Hf2TiS3Se3 [Cm], -1.5% biaxial strain in the (001) plane
functional: PET-MAD-S 1.6+D3(BJ) (machine-learned potential)
volume: 22 Å³ per atom

orthorhombic GaAlNP [Pmc21], (001) biaxial strain, ε = +0.75%
functional: HSE06@PBE
calculated band gap: 1.0 eV

Nb [Fm-3m]
functional: MACE-MPA-0 (machine-learned potential)
remark: doubtful: the cell is unstable against strain in DFT
elastic constant C11: 73.90 GPa
elastic constant C12: 251.0 GPa
elastic constant C44: -61.99 GPa

orthorhombic MnFeF4 [Cmmm]
functional: PET-OMat-S (machine-learned potential)
lowest optical phonon at the zone centre (negative if imaginary): 34.91 cm⁻¹

cubic FeSiAs [F-43m]
functional: PBE
formation energy: 0.0 eV per atom

ZrTa6C7 [R-3m], at 4 GPa
functional: PBEsol
volume: 11 Å³ per atom

trigonal YbMg2SbBi [P3m1], -0.75% [0001] uniaxial strain
functional: SCAN
remark: 4f levels left out
hole mass (harmonic mean over directions): 0.193 m_e
energy relative to the unstrained cell: 0.271 meV/atom
uniaxial stress, positive in tension: -0.475 GPa

ordered AlSe0.5S0.5, nanosheet
functional: MACE-MPA-0 (machine-learned potential)
mean in-plane Young's modulus of the sheet: 71.01 N/m

wurtzite SiGe [P63mc]
functional: LDA
volume: 21 Å³ per atom

rhombohedral MgTi [R-3m], constrained to the MgHf lattice
functional: PET-OMat-S (machine-learned potential)
lowest optical phonon at the zone centre (negative if imaginary): 104.5 cm⁻¹

rhombohedral NaAg4Sb2 [R-3m], +3% [1-100] uniaxial strain
functional: SCAN
density of states within about 0.2 eV of the Fermi level: 0.273 states/eV per atom

orthorhombic ordered Ta0.5Nb0.5Si0.5Ge0.5 [Pmm2]
functional: PBEsol
density of states within about 0.2 eV of the Fermi level: 0.376 states/eV per atom

monoclinic Pd2Ag7Cu3Sn4 [Pm]
functional: PBEsol
calculated band gap: 0.0 eV

Au [I4/mmm]
functional: LDA
volume: 17 Å³ per atom
experimental value: Au (Fm-3m): volume 16.88 Å³/atom (293 K, diffraction)

beta-Si3N4, biaxially strained by +2.25% in the (0001) plane, cell otherwise fixed
functional: GFN1-xTB (tight binding)
mean electron effective mass: 1.25 electron masses
experimental value: Si3N4 (amorphous): electron mass 0.5 m_e (film, approximate value)

AgCu5Pb2 [Amm2]
functional: PBE
density: 10.24 g/cm³
mean distance to the nearest neighbour: 2.653 Å
lattice constant a: 4.338 Å
lattice constant b: 6.127 Å
lattice constant c: 10.25 Å
mean distance from the Pb site to its 12 nearest neighbours: 2.976 Å

monoclinic Y3AlO6 [Cm]
functional: PBE
mean electron effective mass: 0.48 electron masses

Mo2NbS5Se, sheet
functional: SCAN
remark: doubtful
work function: 5.9 eV

hexagonal WP [P63mc]
functional: PBEsol
density of states within about 0.2 eV of the Fermi level: 0.654 states/eV per atom
mean Fermi velocity: 4.474 10⁵ m/s

hcp Mg, (11-20) biaxial strain, ε = -3.6%
functional: rVV10
density of states within about 0.2 eV of the Fermi level: 0.397 states/eV per atom
mean in-plane stress, positive in tension: -2.216 GPa

Zn4S3Se [R-3m], at 1.5 GPa
functional: PBE
volume: 17 Å³ per atom

rhombohedral ordered PTe0.5Se0.5 [R-3m]
functional: optB88-vdW
density of states within about 0.2 eV of the Fermi level: 0.517 states/eV per atom
shear modulus (Hill average): 29.80 GPa
Young's modulus (Hill average): 78.12 GPa
elastic constant C11: 107.7 GPa
elastic constant C12: 43.33 GPa
elastic constant C13: 56.66 GPa

Ge5SiN8 [F-43m], +1% uniaxial strain along [001]
functional: PBE
density: 5.982 g/cm³
mean distance to the nearest neighbour: 1.901 Å
shortest distance from Si to its first shell of neighbours: 1.831 Å
longest distance from Si to its first shell of neighbours: 1.831 Å
mean transverse strain: -0.283 %

wurtzite InAs, (0001) biaxial strain, ε = +1.5%
functional: GFN1-xTB (tight binding)
lowest optical phonon at the zone centre (negative if imaginary): 19.07 cm⁻¹

orthorhombic Cs2Sr8Si3S5 [Fmm2]
functional: r2SCAN
density: 3.364 g/cm³
mean distance to the nearest neighbour: 2.867 Å
lattice constant a: 12.12 Å
lattice constant b: 16.45 Å
lattice constant c: 12.00 Å
mean distance from the Cs site to its 3 nearest neighbours: 3.322 Å

MgZn3S3Se [R3m], +1% uniaxial strain along [1-100]
functional: mBJ
hole mass (harmonic mean over directions): 0.591 m_e

rutile HfO2 [P42/mnm]
functional: LDA
remark: doubtful: it includes the strain energy of another functional's geometry
formation energy: -3.8 eV per atom
experimental value: HfO2 (phase not stated): formation enthalpy -1110 kJ/mol, or -3.85 eV/atom

trigonal ScGe2SbSe5 [P3m1]
functional: LDA
hole mass (harmonic mean over directions): 0.619 m_e

full-Heusler TaRu2Al
functional: PET-OMat-S (machine-learned potential)
formation energy: -0.7 eV per atom

SnCdO2 [P4mm], on the lattice of SnZnO2
functional: PBE+D3(BJ)
mean electron effective mass: 0.34 electron masses

Ge4SSe2Te [Pm]
functional: rev-vdW-DF2
remark: doubtful
mean electron effective mass: 0.24 electron masses

tetragonal NbNO5 [P4/nmm]
functional: PBEsol
elastic constant C44: 46.56 GPa
Poisson's ratio (Hill average): 0.291
longitudinal speed of sound in a polycrystal: 7.793 km/s
transverse speed of sound in a polycrystal: 4.231 km/s
elastic Debye temperature: 639.9 K